{"formula": "BeCu₄S₅", "sg": "R3m, #160", "case": "+0.5% biaxial strain in the (11-20) plane", "xc": "DFT (r2SCAN)", "volume [Å³/atom]": 17}
{"formula": "UO₂Br", "sg": "Cmcm, #63", "case": "+2.4% uniaxial strain along [100]", "experiment": "unstrained UO2Br (Cmcm): volume 20.63 Å³/atom (diffraction)", "xc": "rVV10", "volume [Å³/atom]": 21}
{"formula": "Sr₃MoO₆", "sg": "P2₁/c, #14", "case": "-1% biaxial strain in the (100) plane", "xc": "DFT (r2SCAN)", "energy relative to the unstrained cell [meV/atom]": 1.535, "mean in-plane stress, positive in tension [GPa]": -1.489}
{"formula": "Co₂Ir₃Al₄", "sg": "Pmmm, #47", "case": "spins parallel", "xc": "v2-sregTM", "largest spin moment on one atom [μB]": 1.917}